[r²SCAN] TiO2 (P6_222, hexagonal): volume = 19.8 Å³/atom; vs measured: TiO2 (P42/mnm): volume = 10.41 Å³/atom (diffraction)